Calculated properties

[DFT-LDA] LiCuGa2Se2S2 [C2]: volume = 19.8 Å³/atom
[GFN1-xTB (tight binding)] Al5PAs4 [I-4m2]: volume = 21.6 Å³/atom
[HSE06 hybrid DFT] calcium dibromide (CaBr2) [Fm-3m]: volume = 30.4 Å³/atom; vs experimental value: CaBr2 (Pnnm): volume = 32.74 Å³/atom (diffraction)
[DFT (PBEsol)] ZnMgS2 [P4/mmm]: volume = 16.6 Å³/atom
[BEEF-vdW] molybdenum(III) iodide (MoI3) [C2/m]: volume = 40.1 Å³/atom
[SG4] LuAlSi2 [P-3m1]: volume = 18.3 Å³/atom
[r2SCAN meta-GGA] GeS2 [I-42d], -1.2% biaxial strain in the (110) plane: volume = 23.9 Å³/atom; vs experimental value: unstrained GeS2 (I-42d): volume = 22.88 Å³/atom (diffraction)
[DFT-LDA] RbSrCO3F [P-6m2], +2% biaxial strain in the (10-10) plane: volume = 15.9 Å³/atom; vs experimental value: unstrained RbSrCO3F (P-6m2): volume = 16.65 Å³/atom (293 K, diffraction)
[r2SCAN meta-GGA] NaRhTe2 [P-3m1]: volume = 25.1 Å³/atom
[HSE06 hybrid DFT] Mg4La2AlInO2 [I4/mmm]: volume = 20.5 Å³/atom
[r2SCAN meta-GGA] MgGa2SiO6 [R3]: volume = 9.2 Å³/atom
[DFT (PBEsol)] ditungsten nitride (W2N) [Pmmn]: volume = 11.9 Å³/atom